Simulation summary

At the r2SCAN+rVV10 level, K₃Ni₄O₈ (space group R-3m, rhombohedral) shows a density of 4.51 g/cc, a decomposition energy ΔEd (compound minus competing phases) of 59 meV per atom, a cohesive energy (E_coh) of 4.31 eV atom⁻¹ and a density of states at the Fermi level of 0.26 per eV per atom.
At the HSE06 level, Ba₄NF₅ (space group P2/m, monoclinic) shows a cell volume per atom of 21 Å³ per atom.
When CdF2 (Fm-3m) is measured, the band gap is 7.8 eV (an indirect gap, at an unstated temperature). At the HSE06 level, fluorite CdF2 (space group Fm-3m) shows a computed Eg of 5.1 eV.
At the r2SCAN level, MgVReO₇ (space group R3, rhombohedral) shows a cell volume per atom of 18 Å³ per atom.